Simulation summary

ScOCl [P4/nmm]
functional: GGA-PBEsol
εs: 44

La1 Lu1 Mg1 O4 [I4mm]
functional: r²SCAN
harmonic average of the effective mass of holes over crystal directions: 2.074 m0

B2 YRh [Pm-3m], under an applied pressure of 4 GPa
functional: PW91
remark: without LO-TO splitting
maximum zone-center phonon frequency (no LO-TO splitting): 149 1/cm

Al2 As1 P1 [R3m]
functional: GGA-PBEsol
volume: 22 Å³ per atom

As2 Co1 Mn1 [Pmn21], under an applied pressure of 4 GPa
functional: GGA-PBEsol
electronic density of states near the Fermi level (within about 0.2 eV): 0.812 states/eV per atom
spin polarization ratio near the Fermi energy: -65.69 %
maximum atom-resolved spin moment: 1.313 μ_B

WMo3O12 [Pm], +2.4% uniaxial strain along [100], other dimensions held
functional: GGA-PBEsol
harmonic average of the effective mass of holes over crystal directions: 1.817 m0

TiSi (titanium monosilicide) [Cmmm]
functional: r²SCAN
wavenumber of the lowest-lying optical phonon at the Brillouin zone centre (negative if imaginary): 147.6 1/cm

Cr2 Nb2 O9 Zn2 [P1]
functional: PBE+U
ΔEf: -2.4 eV/atom

MgCd3S4 [R3m], +1.6% uniaxial strain along [0001]
functional: GGA-PBE
computed lowest direct band-gap energy E_dir: 1.564 eV

Nb1 Sb2 W1 [P-6m2]
functional: rSCAN
ΔEf: 0.2 eV/atom

Nb1 Si4 Y1 [I4/mmm]
functional: MACE-MPA-0 (machine-learned potential)
remark: without LO-TO splitting
maximum zone-center phonon frequency (no LO-TO splitting): 322 1/cm

La2NiZnS6 [R-3], +3% biaxial strain in the (0001) plane
functional: GGA-PBE
a: 7.126 Å
unit-cell parameter c: 13.99 Å
ρ_calc: 4.813 g/cm3
average nearest-neighbor distance: 2.488 Å
min. Ni–1NN distance: 2.356 Å
distance from Ni to its farthest first-shell neighbor: 2.356 Å

Ag3 Ga3 Ta1 Y1 [P-4m2], (110) in-plane biaxial strain of +1.5%, no out-of-plane cell relaxation
functional: PET-OMAD-S (machine-learned potential)
ΔE vs. the undeformed cell: 5.332 meV atom⁻¹
average in-plane normal stress (+ tensile, − compressive): 3.094 GPa

Bi1 O6 Sc2 Ti1 [R3]
functional: GGA-PBE
net magnetization: 0.1 μ_B/atom

Ba1 Ca1 O6 Ti2 [P4/mmm], +3% equibiaxial strain in (110)
functional: GGA-PBE
ΔE vs. the undeformed cell: 21.53 meV atom⁻¹
average in-plane normal stress (+ tensile, − compressive): 9.107 GPa

Mg3ZnSi4As8 [P1]
functional: MACE-MPA-0+D3(BJ) (machine-learned potential)
compression modulus: 70 GPa

Fe1 Pb1 Ru2 [Fm-3m]
functional: GGA-PBE
average electron speed at the Fermi level: 3.820 10⁵ m/s
Voigt–Reuss–Hill shear modulus: 69.24 GPa
Hill-averaged Young's modulus: 184.6 GPa
C11: 254.6 GPa
C12: 148.6 GPa
C44: 82.82 GPa

Al2NP [P-3m1]
functional: r²SCAN
remark: doubtful
ΔEf: -0.3 eV/atom

rhombohedral BFO [R3c], +2.4% equibiaxial strain in (0001)
functional: GGA-PBEsol
lattice strain perpendicular to the (0001) planes: -1.889 %

Cd2 Mn1 S2 Se1 [P3m1]
functional: GGA-PBE
remark: not the ground state
net magnetization: 0.8 μ_B/atom

GaP [R-3m], +1% biaxial strain in the (11-20) plane, other dimensions held
functional: GGA-PBEsol
remark: doubtful
direction-averaged optical dielectric constant: 12.85
long-wavelength index of refraction (isotropic average): 3.585
experiment: unstrained GaP (F-43m): electronic permittivity 8.998 (single crystal, 300 K, infrared optical measurement); unstrained GaP (sphalerite, F-43m): refractive index 3.2

Bi1 Cu1 O1 Te1 [P4/nmm], +0.5% equibiaxial strain in (001)
functional: GGA-PBE
a: 4.081 Å
unit-cell parameter c: 9.680 Å
ρ_calc: 8.572 g/cm3
average nearest-neighbor distance: 2.525 Å
min. Bi–1NN distance: 2.378 Å
distance from Bi to its farthest first-shell neighbor: 2.378 Å
experiment: unstrained Bi1 Cu1 O1 Te1 (P4/nmm): a = 4.04, c = 9.52 Å (powder)

fluorite-type cobalt disilicide [Fm-3m], -1.6% equibiaxial strain in (110)
functional: GFN1-xTB (tight binding)
remark: without LO-TO splitting
maximum zone-center phonon frequency (no LO-TO splitting): 360 1/cm

Ga4 S1 Se3, nanosheet, +1% in-plane biaxial strain
functional: HSEsol
remark: doubtful: the step to a band edge, which was taken from another method's bands, may not hold here
computed bandgap: 2.8 eV